In experiments on Nb6C5 (C2/m), the volume is 12.00 Å³/atom (diffraction). monoclinic Nb$_{6}$C$_{5}$ was studied in r²SCAN, where its cell volume per atom equals 12.2 Å^3/atom.

TiHf$_{4}$Se$_{5}$Te$_{5}$ [P3m1, #156] (-0.75% [1$\bar{1}$00] uniaxial strain) was studied in r2SCAN+rVV10, where its mean transverse normal strain equals 0.216 %.

Within r2SCAN+D3(BJ), Bi$_{4}$SrBaO$_{8}$ [Cm, #8] is found to have a cell volume per atom of 18.5 Å^3/atom.

Within GGA-PBEsol, CdS [P6$_{3}$mc, #186] is found to have a wavenumber of the lowest-lying optical phonon at the Brillouin zone centre (negative if imaginary) of 29.79 cm^-1.

InNi$_{2}$Pd [P4/mmm, #123] was studied in GGA-PBEsol, where its cell volume per atom equals 13.6 Å^3/atom.

W$_{2}$ScNaO$_{8}$ [P$\bar{3}$m1, #164] was studied in PET-OMAD-S (machine-learned potential), where its cell volume per atom equals 15.8 Å^3/atom.

W$_{2}$Hf$_{5}$ [R$\bar{3}$m, #166] was studied in GGA-PBEsol (remark: doubtful: the cells may differ in a second way, such as a distortion that only some of them made, so their differences needn't come from the stated change), where its electronic DOS in a window of about ±0.2 eV centered on the Fermi energy equals 1.389 states/eV per atom, its G$_{H}$ equals 30.36 GPa, its Young's modulus E in the Hill approximation equals 84.92 GPa, its second-order elastic constant C$_{11}$ equals 187.4 GPa, its second-order elastic constant C$_{12}$ equals 111.5 GPa and its second-order elastic constant C$_{13}$ equals 113.5 GPa.

Zr2PtNi3In2 [P-4m2] was studied in SevenNet-0 (machine-learned potential) (remark: doubtful: it relaxed to a cell whose proportions differ from the given one's by over 8%), where its wavenumber of the lowest-lying optical phonon at the Brillouin zone centre (negative if imaginary) equals -44.04 cm^-1.

Within BEEF-vdW, Ni$_{2}$Lu$_{2}$O$_{7}$ [Fd$\bar{3}$m, #227] is found to have a heat of formation of -2.04 eV atom⁻¹.

NaK$_{3}$Cl$_{8}$F$_{4}$ [I4/mmm, #139] was studied in GGA-PBEsol (remark: doubtful), where its harmonic mean of the directional hole effective masses equals 1.975 m_e.

Within PET-OMat-S (machine-learned potential), Cu$_{5}$AgRu$_{2}$ [P3m1, #156] (-1.5% [0001] uniaxial strain) is found to have a cell volume per atom of 13.1 Å^3/atom.

InB$_{2}$N$_{2}$P [P3m1, #156] was studied in HSE, where its calculated energy band gap equals 0.00 eV.

Within SCAN+rVV10, Cu$_{4}$SrGe$_{3}$ [P4/mmm, #123] is found to have an electronic DOS in a window of about ±0.2 eV centered on the Fermi energy of 0.385 states/eV per atom.

Within PBEsol+DMFT, GaCoGe [P4/nmm, #129] is found to have a largest long-lived d-shell local moment in the paramagnetic state of 0.283 μB, a largest instantaneous d-shell moment m$_{inst}$ of 1.374 μB and a QP mass enhancement of 1.471.

TiCuAgF8 [P3m1] was studied in BEEF-vdW, where its electronic DOS in a window of about ±0.4 eV centered on the Fermi energy equals 0.536 states/eV per atom, its spin polarization P close to the Fermi level equals -31.01 % and its highest spin magnetic moment among all atomic sites equals 0.386 μB.

Ta3N5 [Cmcm] (-1.5% uniaxial strain along [100]) was studied in HSE06@PBE, where its calculated energy band gap equals 2.54 eV.